Computed values

Compound, Space group, Case, Functional, Volume per atom [Å³ per atom], experiment
ordered Hf₀.₅Zr₀.₅IrAs, "P4̄m2, tetragonal", -, r²SCAN+rVV10, 19, -
TaPbP, P4/nmm, -, HSE06, 20, -
NaAgAl₂S₄, "I4̄, tetragonal", -1% isotropic strain within the (001) plane, N12, 21, -
ilmenite-type NaNbO₃, "R3̄, rhombohedral", -, r2SCAN, 13, volume = 12.83 Å³/atom (diffraction)
Li₂ThSnSe₄, "P2/m, monoclinic", -, PBEsol, 24, -
CaHfP, P4/nmm, -, r2SCAN, 22, -
Al4S2TeSe3, P1, -, SCAN+rVV10, 25, -
Ba₂CaSi₆, "R3̄, rhombohedral", -, PET-OMAD-S (machine-learned potential), 23, -
Sc₃SeTe₂, "Immm, orthorhombic", -, AM05, 23, -
Ca4N2HCl, R-3m, -, r²SCAN+SOC, 17, -
CoPtAl2, P21, -, PBEsol, 13, -
Ir₂CuZn, "C2/m, monoclinic", -, PET-OMat-S (machine-learned potential), 14, -